Simulation summary

Compound, Space group, System, Theory, Remark, Result, experiment
half-Heusler YPdSb, -, -3.6% biaxial strain in the (001) plane, DFT-LDA, -, mean atomic volume 21.7 Å³/atom, -
ZnGaAsS, R3m, -, DFT (r2SCAN), -, unit-cell parameter a 3.922 Å; lattice parameter c 19.16 Å; D_calc 4.726 g/cm^3; mean nearest-neighbour distance 2.376 Å; average distance d_avg from As to the 4 nearest atoms 2.412 Å, -
Ti8Mo2NiPt, I4/mmm, -, hybrid DFT (HSE06), -, average DOS within approximately ±0.4 eV of the Fermi level 1.000 states/eV per atom, -
W2SO5, P4mm, -, MACE-MPA-0 (machine-learned potential), doubtful: it relaxed to a cell whose proportions differ from the given one's by over 8%; without LO-TO splitting, maximum zone-center phonon frequency (no LO-TO splitting) 1001 cm-1, -
RhCu2In, I-4m2, -, DFT (r2SCAN), -, 300 K lattice-scattering resistivity in the basal plane 9.850 μΩ cm; ρ_ph(300 K) along c 5.070 μΩ cm; EPC constant λ 0.238; electron mean free path at 300 K 14.58 nm, -
Nb2WAu2, I4/mmm, -, optB88-vdW, doubtful: it includes the strain energy of another functional's geometry, formation energy per atom -0.11 eV/atom, -
Ca2YAgSe4, P2/m, -, DFT (r2SCAN), -, calculated band gap 1.13 eV, -
Mg2SiO4, Cmc21, -, BLYP, -, mean atomic volume 9.3 Å³/atom, "Mg2SiO4 (Pnma): volume 10.37 Å³/atom (298 K, diffraction)"
In2Ga2N3Sb, Pm, -, hybrid DFT (HSE06), -, average DOS within approximately ±0.4 eV of the Fermi level 0.088 states/eV per atom, -
VS, P-6m2, -, DFT-LDA, -, mean atomic volume 12.5 Å³/atom, VS (P63/mmc): volume 14.21 Å³/atom (diffraction)
ZnAl2SnN4, I-42m, -, r²SCAN+SOC, -, mean atomic volume 11.8 Å³/atom, -
MoRh3Ga2, P4/mmm, -, PET-OMat-S (machine-learned potential), -, elastic stiffness constant C44 110.7 GPa; isotropic Poisson ratio (VRH) 0.308; longitudinal sound speed in the polycrystalline material 5.533 km s⁻¹; S-wave velocity of the polycrystalline material 2.912 km s⁻¹; Debye temperature from elastic constants 400.1 K, -
CsTiO6Cl, P312, -, MACE-MPA-0 (machine-learned potential), -, formation energy per atom -0.98 eV/atom, -
Y3ScIr4, P4/mmm, -, vdW-DF-cx, -, formation energy per atom -0.88 eV/atom, -
MgCu2GeO4, I-4, -, DFT (r2SCAN), -, mean atomic volume 11.8 Å³/atom, -
La2Cu2GeAl, P-6m2, on the lattice of La2Cu2GeSn, HSEsol, -, calculated band gap 0.00 eV, -
Ta3W2Ru, P4/mmm, -, TPSS, -, average DOS within approximately ±0.2 eV of the Fermi level 0.516 states/eV per atom, -
Cu3Au-type PtCu3, -, -1.2% biaxial strain in the (001) plane, r²SCAN-L, doubtful, ⟨v_F⟩ 5.904 10⁵ m/s, -
Ta2N, P63/mmc, on the lattice of Mo2N, hybrid DFT (HSE06), without LO-TO splitting, maximum zone-center phonon frequency (no LO-TO splitting) 753 cm-1, -
Ti3Zn2Cd, Cmmm, -, MACE-MPA-0 (machine-learned potential), -, bulk modulus B_0 112 GPa, -
AgHg2AlSe4, I-42m, -, DFT-LDA, -, formation energy per atom -0.39 eV/atom, -
MnVF6, R-3, -, PET-OMat-S (machine-learned potential), -, lowest q = 0 optical phonon frequency ν_opt (minus sign if imaginary) 65.09 cm-1, -
TaMo6, R-3m, -, DFT (r2SCAN), -, lowest q = 0 optical phonon frequency ν_opt (minus sign if imaginary) 158.0 cm-1, -
YGaCO, R-3m, -, SOGGA, -, calculated minimum direct band gap 1.658 eV, -
SnSi3O8, P3, -, DFT (PBEsol), -, maximum zone-centre vibrational frequency of the computational cell 1202 cm-1, -
AgGa2AsTe2, I-4m2, -, DFT-LDA, -, mean atomic volume 26.5 Å³/atom, -
BeZnS2, P-4m2, -, DFT (PBEsol), -, bulk modulus B_0 88 GPa, -
AgIn3P2Se2, P-4m2, -, DFT (PBEsol), -, formation energy per atom -0.28 eV/atom, -
TiNbSnC, P-3m1, on the lattice of TiNbGaC, DFT (r2SCAN), -, ρ(300 K) 15.4 μΩ cm, -
In3GaAsSb3, R3m, on the lattice of In3GaPSb3, DFT (PBEsol), -, lowest q = 0 optical phonon frequency ν_opt (minus sign if imaginary) 26.53 cm-1, -
Zn2MgAl2, I4/mmm, -, DFT (r2SCAN), -, formation energy per atom -0.02 eV/atom, -
RbTlHfF6, P312, -, vdW-DF3-opt2, -, mean atomic volume 20.9 Å³/atom, -